First-principles data

crystal, space group, system, functional, volume [Å³ per atom], experiment
PdF2-type NiF2, -, -, r2SCAN, 10.1, NiF2 (P42/mnm): volume 11.11 Å³/atom (diffraction)
N-Nb2O5, C2/m, -, HSE06, 14.0, Nb2O5 (C2/c): volume 11.91 Å³/atom (diffraction)
Zn3Be11S13, P1, -, r2SCAN, 15.5, -
ZrNi2BeBC, I4mm, -, r2SCAN, 10.7, -
V4Be2C5, P-3m1, no spin, r2SCAN, 8.3, -
LiGaAl2SnAs4, P3m1, -, r2SCAN, 23.5, -
LiBe2GaSe4, Pmn21, -, r2SCAN+rVV10, 19.7, -
Be2NbN3, Cc, -, r2SCAN, 9.7, -
Bi3O4F2, P42/mnm, -, r2SCAN+rVV10, 17.0, -
RbKHg2Sb2Te5Se, Pmn21, -, r2SCANh, 38.5, -
CaBi2, I41/amd, -, r2SCAN+rVV10, 30.6, CaBi2 (Cmcm): volume 30.82 Å³/atom (diffraction)
In(TeO3)Br, Pnma, -, r2SCAN+rVV10, 17.9, -
Ge4Te3S, R-3m, -, r2SCAN+rVV10, 26.9, -
BeSiO3, Ibam, -, r2SCAN, 10.5, -
Ba6Cu3Sn3SbTe16, R3c, -, HSE06, 37.2, -
Li2PtH2, I4/mmm, -, r2SCAN, 9.8, -
ScGeSe3, R-3, -, r2SCAN, 26.0, -
GdNbO3, Pca21, -, r2SCAN, 13.1, -
Be2Al3BS8, P-4, -, r2SCAN, 18.1, -
Ba4Au3Sn20, R3m, -, r2SCAN, 32.2, -
Hf2BN, R-3m, -, r2SCAN, 12.7, -
TaMoN, P4/nmm, -, PBEsol, 12.1, volume 12.34 Å³/atom (diffraction)
Lu4Sc4OsIr7, P-43m, -, PBEsol, 17.1, -
Be2Si5N8, P-42m, -, r2SCAN, 9.1, -
Ag2ZnIn2S5, Cm, -, r2SCAN, 23.5, -
PdVO2, R-3m, -, r2SCAN, 11.3, -
BaRuO4, Pnma, -, r2SCAN, 16.5, -
K2Cu3Se3, Cmcm, -, r2SCAN+rVV10, 26.4, -
ZrPtGe, Pnma, -, r2SCAN, 17.1, "volume 16.91 Å³/atom (295 K, diffraction)"
Ruddlesden–Popper Sr3V2O7, I4/mmm, -, r2SCAN+U, 12.6, -
AlTi4N5, R-3m, -, r2SCAN, 9.3, -
ScInSb2B3N3Te6, P3, -, rev-vdW-DF2, 25.0, -